DFT-r2SCAN run on BaMgSbH (P3m1) finished: volume = 26 Å³ per atom
DFT-r2SCAN run on CuAlTe2 (P-4m2) finished: volume = 27 Å³ per atom
r2SCAN+rVV10 run on InAlF4 (indium aluminum fluoride) (P4/mmm) finished: volume = 14 Å³ per atom
DFT-PBEsol run on K2TlSbS3 (P213) finished: volume = 29 Å³ per atom
DFT-r2SCAN run on ScGaO3 (scandium gallium oxide) (P63cm) finished: volume = 11 Å³ per atom
DFT-r2SCAN run on Rb4SnSi2Te6 (C2) finished: volume = 39 Å³ per atom
r2SCAN+rVV10 run on Cs2SeI6 (Fm-3m) finished: volume = 42 Å³ per atom
r2SCAN+rVV10 run on Sr3Mn4Hg2P6 (C2/m) finished: volume = 21 Å³ per atom
r2SCAN+D4 run on Bi2S3 (P63mc) finished: volume = 26 Å³ per atom [experimental value: Bi2S3 (Pnma): volume = 24.91 Å³/atom (diffraction)]
DFT-r2SCAN run on NaHoTi2O6 (sodium holmium titanium oxide) (P21/m) finished: volume = 11 Å³ per atom
r2SCAN+rVV10 run on AuPo2Cl (Cmcm) finished: volume = 29 Å³ per atom
DFT-r2SCAN run on Rb2Li3GaO4 (rubidium lithium gallium oxide) (Ibam) finished: volume = 14 Å³ per atom
DFT-r2SCAN run on BaSr2TeO6 (P21/c) finished: volume = 15 Å³ per atom
r2SCAN+rVV10 run on InBO2 (P21) finished: volume = 16 Å³ per atom
DFT-r2SCAN run on LiP2 (lithium phosphide) (C2/m) finished: volume = 19 Å³ per atom
DFT-r2SCAN run on KBa3Bi4O12 (potassium barium bismuth oxide) (R-3m) finished: volume = 16 Å³ per atom
DFT-r2SCAN run on Cu3N (Pm-3m) finished: volume = 14 Å³ per atom [experimental value: volume = 13.87 Å³/atom (diffraction)]
r2SCAN+rVV10 run on As4Te3S3 (Pc) finished: volume = 27 Å³ per atom
HSE06+D3 run on Cs2MnGeCl6 (Amm2) finished: volume = 28 Å³ per atom
DFT-PBE run on ZrNbSb (zirconium niobium antimonide) (P4/nmm) finished: volume = 21 Å³ per atom
r2SCAN+D4 run on rhodium(III) oxide hydroxide (R3m) finished: volume = 9 Å³ per atom
DFT-PBE run on PdGaO2 (palladium gallium oxide) (R-3m) finished: volume = 12 Å³ per atom
DFT-PBEsol run on Cs2NaBiBr6 (Fm-3m) finished: volume = 37 Å³ per atom
DFT-r2SCAN run on Li2CoIn intermetallic (I-4m2) finished: volume = 16 Å³ per atom